DFT results

Q: What does PET-OMat-S (machine-learned potential) give for HfWTa2Si4 [Pm, monoclinic]?
A: The lowest optical phonon at the zone centre (negative if imaginary) is 113.9 cm⁻¹.

Task: estimate the PBE+D4 result for Ca2CuO2Cl2 [I4/mmm, tetragonal] (biaxially strained by -1.2% in the (001) plane).
Answer: density of states within about 0.2 eV of the Fermi level 0.113 states/eV per atom

Q: What does PBEsol give for YFe3GaBi [P-6m2, hexagonal] (remark: not the ground state)?
A: The volume is 17.0 Å³ per atom.

Q: What does rev-vdW-DF2 give for PbSiPSb [R3m]?
A: The volume is 32.1 Å³ per atom.

Task: estimate the PET-OMat-S (machine-learned potential) result for Cr5VC4 [P-3m1, trigonal] (remark: without LO-TO splitting).
Answer: highest zone-center phonon frequency 654 cm⁻¹

Task: estimate the LDA result for NbSiC2 [P63mc, hexagonal].
Answer: formation energy 0.14 eV per atom

Q: What does revPBE give for K2RuCl3Br3 [R3m, rhombohedral] (biaxially strained by +2% in the (0001) plane)?
A: The net magnetic moment is 0.22 μB per atom.

Task: estimate the r2SCAN+D3(BJ) result for Al2NP [Amm2, orthorhombic].
Answer: density 2.471 g/cm³, mean distance to the nearest neighbour 1.962 Å, lattice constant a 6.194 Å, lattice constant b 3.445 Å, lattice constant c 18.69 Å and mean distance from the Al site to its first shell of neighbours 1.948 Å

Experimentally, unstrained MgO (Fm-3m) has a volume of 9.34 Å³/atom (296 K, diffraction).
Task: estimate the r²SCAN result for MgO (biaxially strained by +1.5% in the (111) plane).
Answer: volume 9.5 Å³ per atom

In the lab, unstrained LaCl3 (P63/m) shows a band gap of 7.0 eV.
Task: estimate the HSE06 result for hexagonal LaCl3 [P63/m, hexagonal] (biaxially strained by -1.6% in the (0001) plane).
Answer: calculated band gap 5.77 eV

Q: What does PBE+U give for MnNi7O12 [Im-3, cubic]?
A: The volume is 9.6 Å³ per atom.

Experiment gives unstrained LuRu3B2 (hexagonal CeCo3B2 type, P6/mmm) a = 5.454 Å.
Q: What does r²SCAN give for LuRu3B2 [P6/mmm, hexagonal] (biaxially strained by +1.5% in the (0001) plane)?
A: The lattice constant a is 5.527 Å, the lattice constant c is 2.982 Å, the density is 10.52 g/cm³, the mean distance to the nearest neighbour is 2.317 Å, the shortest distance from Lu to its first shell of neighbours is 2.982 Å and the longest distance from Lu to its first shell of neighbours is 3.191 Å.

Q: What does r²SCAN give for BSnN2Cl [I-4m2, tetragonal]?
A: The formation energy is -0.33 eV per atom.

Q: What does PBE give for NaMgAs [P4/nmm, tetragonal] (biaxially strained by +1.2% in the (001) plane) (remark: without LO-TO splitting)?
A: The highest zone-center phonon frequency is 297 cm⁻¹.

Task: estimate the PET-MAD-S 1.6 (machine-learned potential) result for Mg3Al4 [C2/m, monoclinic] (biaxially strained by +2% in the (001) plane).
Answer: volume 18.7 Å³ per atom

Task: estimate the HSE06 result for Al2B2N3P [P-6m2].
Answer: calculated smallest direct gap 0.869 eV